crystal	space group	system	functional	remark	result	experiment
TiNiSi	F-43m	-	DFT-PBE	-	formation energy from the elements -0.76 eV/atom	-
diamond cubic elemental tin	-	neutral vacancy (V<sub>Sn</sub>), supercell size: 32 atoms	PBE+U	-	DOS within ~0.4 eV of E<sub>F</sub> 0.351 states/eV per atom	-
ZnSiN<sub>2</sub> (zinc silicon nitride)	Cm, no. 8	substitutional gold impurity at the zinc site (Au<sub>Zn</sub>), doped with 25% gold, biaxially strained by +3% in the ordered crystal's own (11-20) plane	DFT (LDA)	doubtful: the moment doesn't fit the electron count, so bands are partly filled on this k-mesh	total spin moment m<sub>s</sub> of the cell 0.674 μ_B; max. atomic spin moment m<sub>s</sub> 0.149 μ_B	-
NbTaY<sub>2</sub>O<sub>8</sub>	C2, no. 5	neutral niobium self-interstitial (Nb<sub>i</sub>), supercell size: 24 atoms	DFT-PBE	-	calculated largest gap near E<sub>F</sub> 2.189 eV; calculated E<sub>LUMO</sub> − E<sub>HOMO</sub> 0.255 eV	-
MgO (magnesium monoxide)	Fm-3m, no. 225	(110)-oriented surface, 9.0 Å thick	DFT-PBE	-	ionisation energy 4.67 eV	MgO (Fm-3m): ionisation energy = 6.7 eV (MIES)
Al<sub>5</sub>GaN<sub>6</sub>	Cm, no. 8	neutral hydrogen in an interstitial position (H<sub>i</sub>), supercell size: 36 atoms	r2SCAN+D3(BJ)	-	calculated largest gap near E<sub>F</sub> 2.703 eV; calculated E<sub>LUMO</sub> − E<sub>HOMO</sub> 0.396 eV	-
Fe2Ni	Immm	(010) surface, 5.1 Å film	DFT (r2SCAN)	-	DOS within ~0.2 eV of E<sub>F</sub> 0.980 states/eV per atom; spin polarization P close to the Fermi level -68.93 %; max. atomic spin moment m<sub>s</sub> 3.097 μ_B	-
ZrSc<sub>2</sub>As<sub>2</sub>Se<sub>2</sub>	Pmmm, no. 47	neutral antisite selenium on the arsenic sublattice (Se<sub>As</sub>) (4-fold site), 28-atom supercell, elemental reference states	DFT (LDA)	-	defect formation energy -1.43 eV	-
rock-salt hafnium(IV) carbide (110)	Fm-3m, no. 225	13.0 Å thick	DFT (r2SCAN)	-	calculated band-gap energy 0.00 eV	-
Al<sub>2</sub>ScYO<sub>6</sub>	R3, no. 146	-	DFT-PBEsol	doubtful	orientationally averaged effective hole mass (harmonic average) 1.786 m₀	-
NiAs-type platinum monobismuthide (11-20)	P6<sub>3</sub>/mmc, no. 194	6.5 Å thick	DFT (r2SCAN)	-	calculated band-gap energy 0.00 eV	bulk PtBi (B8_1, P63/mmc): band gap = 0 eV (a metal, no gap)
Se	P3121	-	hybrid DFT (HSE06)	-	calculated largest gap near E<sub>F</sub> 1.145 eV; calculated E<sub>LUMO</sub> − E<sub>HOMO</sub> 1.145 eV	band gap = 1.8 eV (hexagonal selenium, quoted experimental value)